Computed values

WSeS (P-3m1), 4 + 4 superlattice / PBE+D3(BJ) (remark: doubtful) / average electron effective mass 0.44 m₀
trigonal As2Cd2Eu (P-3m1) / DFT-LDA / net magnetization 1.39 μB/atom; vs expt.: saturation moment per atom = 1.42 μB (trigonal layered, in a saturating field, 2 K, SQUID magnetisation)
rhombohedral HfS4Se4Sn3 (R3m), m/n superlattice, m = 1, n = 1 / r2SCAN meta-GGA / calculated E_g 0.54 eV
trigonal CHfNZr (P3m1), m/n superlattice, m = 3, n = 3 / DFT (PBE) / density of states N(E) averaged over approximately E_F ± 0.4 eV 0.243 states/eV per atom
BeCSSi, 2D sheet, 180°-twisted bilayer, S-on-C stacking / PBEsol+D3(BJ) (remark: doubtful: the smearing may have much effect on the result) / conduction band minimum below the vacuum level 4.55 eV
orthorhombic BiK2La2Sb (Imm2), m/n superlattice, m = 1, n = 1 / MACE-MPA-0 (machine-learned potential) / Voigt–Reuss–Hill shear modulus 13.81 GPa / Hill Young's modulus E_H 36.11 GPa / highest zone-center phonon frequency of the computed cell 157.3 cm^-1
chalcopyrite AgGaSe2 (I-42d) / DFT (PBEsol) / density ρ 5.696 g cm⁻³ / average nearest-neighbor distance 2.477 Å / a-axis length 5.924 Å / c lattice constant 11.15 Å / mean Se–neighbor distance (4 nearest neighbors) 2.518 Å; vs expt.: density = 5.7 g/cm³ (chalcopyrite, 298 K), a = 5.973, c = 10.88 Å (chalcopyrite)
2H-copper scandium oxide / DFT (PBEsol) / a-axis length 3.207 Å / c lattice constant 11.32 Å / density ρ 4.627 g cm⁻³ / average nearest-neighbor distance 1.890 Å / mean Sc–neighbor distance (6 nearest neighbors) 2.111 Å; vs expt.: a = 3.223, c = 11.413 Å (delafossite, 2H)
indium(II) telluride (InTe), 2D sheet, 180°-twisted bilayer, Te-on-In stacking / PBE+D3(BJ) / calculated E_g 0.94 eV
tetragonal AsLaRh (I41md) / PET-OMat-S (machine-learned potential) / ΔE_f -1.13 eV/atom
hexagonal Hf3O (P6322) / SevenNet-l3i5 (machine-learned potential) / ΔE_f -1.37 eV/atom
orthorhombic AgLi2Mg (Pmmm), m/n superlattice, m = 3, n = 3 / DFT (PBE) / ΔE_f -0.15 eV/atom
TiNbMo2 (C2/m) / DFT (PBE) / density of states N(E) averaged over approximately E_F ± 0.4 eV 1.045 states/eV per atom
aluminium arsenide (AlAs) / r2SCAN meta-GGA / calculated Vickers hardness (empirical relation) 6.834 GPa / longitudinal sound velocity v_l (polycrystalline) 6.081 km/s / transverse elastic wave velocity in the polycrystal 3.497 km/s / Debye temperature derived from elastic moduli 407.4 K; vs expt.: microindentation hardness = 4.9 GPa (sphalerite, 50 g load), longitudinal speed of sound = 5.7 km/s (approximate, derived from GaAs/AlAs superlattice line frequencies with elastic model, along growth axis, Raman folded acoustic phonons), Debye temperature = 417 K (sphalerite)
HfSSe, sheet, two layers, parallel, S over S / PBE0@PBE / calculated E_g 2.11 eV
trigonal SeTeZn2 (P3m1) / DFT (PBE) / ΔE_f -0.56 eV/atom